r²SCAN+rVV10 predicts that AgCdInS3 in Cm, No. 8 has a lattice thermal conductivity along a at 300 K by the Boltzmann equation in r2SCAN of 0.95 W/(m K), a lattice thermal conductivity along b at 300 K by the Boltzmann equation in r2SCAN of 1.50 W/(m K), a lattice thermal conductivity along c at 300 K by the Boltzmann equation in r2SCAN of 0.87 W/(m K), a free path beyond which half of the heat is carried at 300 K by the Boltzmann equation in r2SCAN of 9.2 nm, a mean lattice thermal conductivity with one isotope of each element at 300 K by the Boltzmann equation in r2SCAN of 1.11 W/(m K) and a share of the heat-carrying phonons' scattering that is by four-phonon collisions at 300 K by the Boltzmann equation in r2SCAN of 41.5 %. r²SCAN+rVV10 gives CdAlSbTe in R3m, No. 160 a lattice thermal conductivity along a at 300 K by the Boltzmann equation in r2SCAN of 9.03 W/(m K), a lattice thermal conductivity along b at 300 K by the Boltzmann equation in r2SCAN of 9.03 W/(m K), a lattice thermal conductivity along c at 300 K by the Boltzmann equation in r2SCAN of 6.55 W/(m K), a free path beyond which half of the heat is carried at 300 K by the Boltzmann equation in r2SCAN of 54.0 nm, a mean lattice thermal conductivity with one isotope of each element at 300 K by the Boltzmann equation in r2SCAN of 8.36 W/(m K) and a share of the heat-carrying phonons' scattering that is by four-phonon collisions at 300 K by the Boltzmann equation in r2SCAN of 21.4 %. r²SCAN+rVV10 predicts that ordered ZnTe0.25Se0.75 in P-43m, No. 215 has a lattice thermal conductivity along a at 300 K by the Boltzmann equation in r2SCAN of 13.95 W/(m K), a lattice thermal conductivity along b at 300 K by the Boltzmann equation in r2SCAN of 13.95 W/(m K), a lattice thermal conductivity along c at 300 K by the Boltzmann equation in r2SCAN of 13.95 W/(m K), a free path beyond which half of the heat is carried at 300 K by the Boltzmann equation in r2SCAN of 173.5 nm, a mean lattice thermal conductivity with one isotope of each element at 300 K by the Boltzmann equation in r2SCAN of 14.51 W/(m K) and a share of the heat-carrying phonons' scattering that is by four-phonon collisions at 300 K by the Boltzmann equation in r2SCAN of 17.0 %. r2SCAN gives cubic Mg3N2 a lattice thermal conductivity along a at 300 K by the Boltzmann equation in r2SCAN of 14.47 W/(m K), a lattice thermal conductivity along b at 300 K by the Boltzmann equation in r2SCAN of 14.47 W/(m K), a lattice thermal conductivity along c at 300 K by the Boltzmann equation in r2SCAN of 14.47 W/(m K), a free path beyond which half of the heat is carried at 300 K by the Boltzmann equation in r2SCAN of 68.5 nm, a mean lattice thermal conductivity with one isotope of each element at 300 K by the Boltzmann equation in r2SCAN of 14.93 W/(m K) and a share of the heat-carrying phonons' scattering that is by four-phonon collisions at 300 K by the Boltzmann equation in r2SCAN of 1.7 %. r2SCAN gives Ga2TeS2 in I41md a lattice thermal conductivity along a at 300 K by the Boltzmann equation in r2SCAN of 4.31 W/(m K), a lattice thermal conductivity along b at 300 K by the Boltzmann equation in r2SCAN of 4.31 W/(m K), a lattice thermal conductivity along c at 300 K by the Boltzmann equation in r2SCAN of 4.51 W/(m K), a free path beyond which half of the heat is carried at 300 K by the Boltzmann equation in r2SCAN of 221.9 nm, a mean lattice thermal conductivity with one isotope of each element at 300 K by the Boltzmann equation in r2SCAN of 4.45 W/(m K) and a share of the heat-carrying phonons' scattering that is by four-phonon collisions at 300 K by the Boltzmann equation in r2SCAN of 11.0 %. r²SCAN+rVV10 predicts that InTe in P6_3/mmc, No. 194 has a lattice thermal conductivity along a at 300 K by the Boltzmann equation in r2SCAN of 7.73 W/(m K), a lattice thermal conductivity along b at 300 K by the Boltzmann equation in r2SCAN of 7.73 W/(m K), a lattice thermal conductivity along c at 300 K by the Boltzmann equation in r2SCAN of 1.32 W/(m K), a free path beyond which half of the heat is carried at 300 K by the Boltzmann equation in r2SCAN of 107.4 nm, a mean lattice thermal conductivity with one isotope of each element at 300 K by the Boltzmann equation in r2SCAN of 5.67 W/(m K) and a share of the heat-carrying phonons' scattering that is by four-phonon collisions at 300 K by the Boltzmann equation in r2SCAN of 17.5 %. Experimentally, InTe (I4/mcm) has a thermal conductivity of 1 W/(m K) (300 K) and a thermal conductivity of 1.2 W/(m K) (single crystal, along c, 300 K, less the electrons' part, PPMS thermal transport option). r2SCAN predicts that Cu2SiTe3 in Cc, No. 9 has a lattice thermal conductivity along a at 300 K by the Boltzmann equation in r2SCAN of 6.43 W/(m K), a lattice thermal conductivity along b at 300 K by the Boltzmann equation in r2SCAN of 6.09 W/(m K), a lattice thermal conductivity along c at 300 K by the Boltzmann equation in r2SCAN of 6.26 W/(m K), a free path beyond which half of the heat is carried at 300 K by the Boltzmann equation in r2SCAN of 122.9 nm, a mean lattice thermal conductivity with one isotope of each element at 300 K by the Boltzmann equation in r2SCAN of 6.32 W/(m K) and a share of the heat-carrying phonons' scattering that is by four-phonon collisions at 300 K by the Boltzmann equation in r2SCAN of 12.2 %. r2SCAN gives Sc2MnH6 in Fm-3m (remark: without scattering by electrons or spins; metallic, and in good metals electrons carry most of the heat; the lattice part leaves out scattering by electrons, so may be too high) a lattice thermal conductivity along a at 300 K by the Boltzmann equation in r2SCAN of 22.84 W/(m K), a lattice thermal conductivity along b at 300 K by the Boltzmann equation in r2SCAN of 22.84 W/(m K), a lattice thermal conductivity along c at 300 K by the Boltzmann equation in r2SCAN of 22.84 W/(m K), a mean lattice thermal conductivity with one isotope of each element at 300 K by the Boltzmann equation in r2SCAN of 22.84 W/(m K) and a lattice thermal conductivity in its best direction at 300 K by the Boltzmann equation in r2SCAN of 22.84 W/(m K). r2SCAN gives Cu2InGaTe4 in I-4 a lattice thermal conductivity along a at 300 K by the Boltzmann equation in r2SCAN of 7.97 W/(m K), a lattice thermal conductivity along b at 300 K by the Boltzmann equation in r2SCAN of 7.97 W/(m K), a lattice thermal conductivity along c at 300 K by the Boltzmann equation in r2SCAN of 7.68 W/(m K), a free path beyond which half of the heat is carried at 300 K by the Boltzmann equation in r2SCAN of 144.2 nm, a mean lattice thermal conductivity with one isotope of each element at 300 K by the Boltzmann equation in r2SCAN of 7.98 W/(m K) and a share of the heat-carrying phonons' scattering that is by four-phonon collisions at 300 K by the Boltzmann equation in r2SCAN of 14.5 %. r2SCAN gives sapphire (Al2O3) a lattice thermal conductivity along a at 300 K by the Boltzmann equation in r2SCAN of 34.67 W/(m K), a lattice thermal conductivity along b at 300 K by the Boltzmann equation in r2SCAN of 34.67 W/(m K), a lattice thermal conductivity along c at 300 K by the Boltzmann equation in r2SCAN of 38.19 W/(m K), a free path beyond which half of the heat is carried at 300 K by the Boltzmann equation in r2SCAN of 49.4 nm, a mean lattice thermal conductivity with one isotope of each element at 300 K by the Boltzmann equation in r2SCAN of 35.90 W/(m K) and a share of the heat-carrying phonons' scattering that is by four-phonon collisions at 300 K by the Boltzmann equation in r2SCAN of 3.0 %. In the lab, it shows a thermal conductivity of 30 W/(m K) (corundum, in the basal plane, 298 K) and a thermal conductivity of 0.4 W/(cm K) (sapphire, single crystal, along c, 300 K). r2SCAN predicts that chalcopyrite CuGaTe2 has a lattice thermal conductivity along a at 300 K by the Boltzmann equation in r2SCAN of 11.74 W/(m K), a lattice thermal conductivity along b at 300 K by the Boltzmann equation in r2SCAN of 11.74 W/(m K), a lattice thermal conductivity along c at 300 K by the Boltzmann equation in r2SCAN of 11.77 W/(m K), a free path beyond which half of the heat is carried at 300 K by the Boltzmann equation in r2SCAN of 169.3 nm, a mean lattice thermal conductivity with one isotope of each element at 300 K by the Boltzmann equation in r2SCAN of 12.00 W/(m K) and a share of the heat-carrying phonons' scattering that is by four-phonon collisions at 300 K by the Boltzmann equation in r2SCAN of 15.2 %. Experimentally, it has a thermal conductivity of 0.064 W/(cm K) (chalcopyrite) and a thermal conductivity of 6.7 W/(m K) (300 K, less the electrons' part, lattice part). r2SCAN gives La3Au3Bi4 in I-43d a lattice thermal conductivity along a at 300 K by the Boltzmann equation in r2SCAN of 1.32 W/(m K), a lattice thermal conductivity along b at 300 K by the Boltzmann equation in r2SCAN of 1.32 W/(m K), a lattice thermal conductivity along c at 300 K by the Boltzmann equation in r2SCAN of 1.32 W/(m K), a free path beyond which half of the heat is carried at 300 K by the Boltzmann equation in r2SCAN of 54.1 nm, a mean lattice thermal conductivity with one isotope of each element at 300 K by the Boltzmann equation in r2SCAN of 1.32 W/(m K) and a share of the heat-carrying phonons' scattering that is by four-phonon collisions at 300 K by the Boltzmann equation in r2SCAN of 4.6 %. r2SCAN predicts that ordered In0.75Al0.25Sb in P-43m, No. 215 has a lattice thermal conductivity along a at 300 K by the Boltzmann equation in r2SCAN of 12.79 W/(m K), a lattice thermal conductivity along b at 300 K by the Boltzmann equation in r2SCAN of 12.79 W/(m K), a lattice thermal conductivity along c at 300 K by the Boltzmann equation in r2SCAN of 12.79 W/(m K), a free path beyond which half of the heat is carried at 300 K by the Boltzmann equation in r2SCAN of 271.9 nm, a mean lattice thermal conductivity with one isotope of each element at 300 K by the Boltzmann equation in r2SCAN of 12.86 W/(m K) and a share of the heat-carrying phonons' scattering that is by four-phonon collisions at 300 K by the Boltzmann equation in r2SCAN of 18.5 %. r2SCAN predicts that MgFeO4 in Cmcm (remark: without scattering by spins) has a lattice thermal conductivity along a at 300 K by the Boltzmann equation in r2SCAN of 12.16 W/(m K), a lattice thermal conductivity along b at 300 K by the Boltzmann equation in r2SCAN of 7.16 W/(m K), a lattice thermal conductivity along c at 300 K by the Boltzmann equation in r2SCAN of 7.55 W/(m K), a mean lattice thermal conductivity with one isotope of each element at 300 K by the Boltzmann equation in r2SCAN of 9.02 W/(m K) and a lattice thermal conductivity in its best direction at 300 K by the Boltzmann equation in r2SCAN of 12.16 W/(m K). r²SCAN+rVV10 gives ScHBr2 in P6_3/mmc, No. 194 a lattice thermal conductivity along a at 300 K by the Boltzmann equation in r2SCAN of 15.48 W/(m K), a lattice thermal conductivity along b at 300 K by the Boltzmann equation in r2SCAN of 15.48 W/(m K), a lattice thermal conductivity along c at 300 K by the Boltzmann equation in r2SCAN of 1.15 W/(m K), a free path beyond which half of the heat is carried at 300 K by the Boltzmann equation in r2SCAN of 42.4 nm, a mean lattice thermal conductivity with one isotope of each element at 300 K by the Boltzmann equation in r2SCAN of 10.82 W/(m K) and a share of the heat-carrying phonons' scattering that is by four-phonon collisions at 300 K by the Boltzmann equation in r2SCAN of 5.0 %. r²SCAN+rVV10 gives ZnAlPSe in R3m, No. 160 a lattice thermal conductivity along a at 300 K by the Boltzmann equation in r2SCAN of 27.22 W/(m K), a lattice thermal conductivity along b at 300 K by the Boltzmann equation in r2SCAN of 27.22 W/(m K), a lattice thermal conductivity along c at 300 K by the Boltzmann equation in r2SCAN of 20.96 W/(m K), a free path beyond which half of the heat is carried at 300 K by the Boltzmann equation in r2SCAN of 128.9 nm, a mean lattice thermal conductivity with one isotope of each element at 300 K by the Boltzmann equation in r2SCAN of 26.63 W/(m K) and a share of the heat-carrying phonons' scattering that is by four-phonon collisions at 300 K by the Boltzmann equation in r2SCAN of 12.0 %.